Calculated properties

According to r2SCAN+rVV10, Ge4Te3Se4 (P-3, #147) has a volume of 28 Å^3/atom. At the HSE level, CuAlGeSiP4 (I-4) shows a theoretical minimum direct band gap of 1.27 eV and a theoretical SOC-corrected band gap of 1.08 eV. At the r²SCAN level, BaCoN (Pnma, #62) shows a B0 of 57 GPa. According to r2SCAN+U, Cu3Ge2Nb2O12 (P-1, #2) has a B0 of 94 GPa. At the r²SCAN level, a (170)-oriented surface of Nb2B3 (Cmcm, #63) shows a surface energy of 2.7 J m-2. At the r²SCAN level, Mg2Ir4Hg2Al (I4/mmm) (no spin) shows a formation enthalpy of -0.2 eV/atom. At the HSE06+D3 level, LiCd2AlTe4 (Pmn2_1, #31) shows a theoretical energy band gap of 2.6 eV. At the r²SCAN level, ZrTc2 (Fd-3m) shows a mass density of 9.35 g/cm^3, an E_hull (compound itself excluded from the hull) of 25 meV atom⁻¹, an energy of cohesion of 6.40 eV/atom and a total DOS at the Fermi energy of 1.18 per eV per atom. According to HSE, TiSnO3 (P6_322, #182) has a theoretical energy band gap of 1.7 eV. In experiments on TiSnO3 (R-3), the band gap is 1.82 eV (powder, diffuse reflectance). At the r²SCAN level, NiPt2P6 (Pbca) (anion: P) shows a reaction energy for hydrolysis to PH3 of -0.19 eV per H₂O. According to r²SCAN, Fe2Co2GaTe (P-6, #174) has a weighted surface energy γ̄ (Wulff shape) of 0.84 J m-2, a relative area of the most exposed facet family in the Wulff construction of 65 %, a particle flatness (Wulff model) of 1, an elongation of the equilibrium crystal habit of 1.75, a sphericity of the equilibrium crystal shape of 0.89 and a formation energy ΔEf for a 5 nm crystallite of 0.144 eV/atom. At the r²SCAN level, Be2TeSe (I-42d, #122) shows a mass density of 4.71 g/cm^3, an E_hull (compound itself excluded from the hull) of 28 meV atom⁻¹ and an energy of cohesion of 3.77 eV/atom. At the r2SCAN+rVV10 level, CsMgSiTe3 (P-31m, #162) shows a modulus of rigidity (G) of 15 GPa and a tensile modulus of 38 GPa. At the r2SCAN+rVV10 level, CuNbW2Se6 (P63/mcm) shows a formation enthalpy of -0.6 eV/atom. At the r²SCAN level, Ba2Ru2Cu4P5 (I4mm) shows a modulus of rigidity (G) of 40 GPa and a tensile modulus of 103 GPa. At the r2SCAN+rVV10 level, K2CuVTe4 (Fddd, #70) shows a volume of 33 Å^3/atom.